AlB2-type magnesium diboride (#191) was studied in isotropic Eliashberg theory in PBEsol, where its superconducting T_c within the isotropic approximation to Eliashberg theory equals 9.5 K. When it is measured, the superconducting temperature is 39 K (by resistivity and magnetic susceptibility, on a polycrystal).
Within r2SCAN+rVV10, Y2BiTe4 (#74) is found to have an energy width ΔE of the transparent range above the lowest plasmon resonance of 0.00 eV, a hyperbolic bandwidth of 0.38 eV, a chroma of 2, a lightness in CIE L*a*b* colour space of 63, an a* (CIE 1976 L*a*b*) of -1 and a b* color value (+ yellow, − blue) of -2.
ZrNb2C3 (P-3m1) was studied in linear response in r2SCAN, where its electron-phonon mass enhancement parameter λ equals 0.82.
Within r2SCAN+DMFT at 600 K with no U on the anions and a fixed double counting, NaFe2As2 (#139) (double counting: fixed, bands: r2scan, kelvin: 600, wavelength: 5000) is found to have a calculated paramagnetic-state gap in the dynamical mean-field theory calculation of optical properties of 0.0 eV, a 5000 nm optical reflectivity within DMFT of 74 %, an optical absorption coefficient α at λ = 5000 nm (DMFT) of 17.8 per μm, a ratio of DMFT to DFT optical spectral weight up to 0.5 eV of 77 %, an α_sol (flat surface, DMFT) of 53 % and a T_vis of a 10 nm metal film from DMFT of 39 %.
Within PBEsol, IrGaGe (#99) is found to have a volume of 16.1 Å³ per atom.
The (001) surface of Cr3Al2Ge4 (I4/mmm) was studied in r2SCAN, where its E_surf equals 0.32 J/m2.
Within HSE06, Ga2GeO5 (#10) is found to have a calculated VBM–CBM gap of 4.05 eV.
Within HSE06, MgZn3Be4Te8 (#81) is found to have a net magnetic moment μ of 0.00 μ_B/atom.
Within r2SCAN, VCr3Si (R3m) is found to have a shear modulus of 137 GPa and an E of 317 GPa.
Sr2CuBi (#225) (temperature: 300, carriers: electrons, doping: 19) was studied in r2SCAN, where its high-frequency dielectric constant used as input to AMSET equals 31.7.
Ba3Hg5 (#193) was studied in r2SCAN, where its hyperbolic bandwidth equals 0.00 eV, its chroma equals 16, its lightness in CIE L*a*b* colour space equals 82, its a* (CIE 1976 L*a*b*) equals 0.00, its b* color value (+ yellow, − blue) equals 16 and its smallest eigenvalue of the plasma frequency tensor equals 2.24 eV.
Mg2VN3 (#12) was studied in r2SCAN, where its volume equals 9.4 Å³ per atom.
T′-La2CuO4 (I4/mmm) was studied in r2SCAN+U, where its theoretical density equals 6.67 g/cm^3 and its E_hull (compound itself excluded from the hull) equals -20 meV/atom. Experimentally, La2CuO4 (Cmce) has a density of 7.03 g/cm³ (single crystal, annealed in N2).
BaMg2P2 (#164) was studied in r2SCAN with independent particles and G0W0's gap, at long wavelengths, where its zero-frequency birefringence at the independent-particle level equals 0.051 and its long-wavelength refractive index (IPA) equals 2.59.
Within r2SCAN, the (11-22) surface of AlB2-type ScB2 (P6/mmm) is found to have a work function φ of 3.67 eV. In the lab, ScB2 (P6/mmm) shows a work function of 2.9 eV (Richardson constant 4.6 A/cm2K2).
Within DD-r2SCANH with spin-orbit coupling, CaBe3TeO7 (P63mc) is found to have a calculated VBM–CBM gap of 5.86 eV.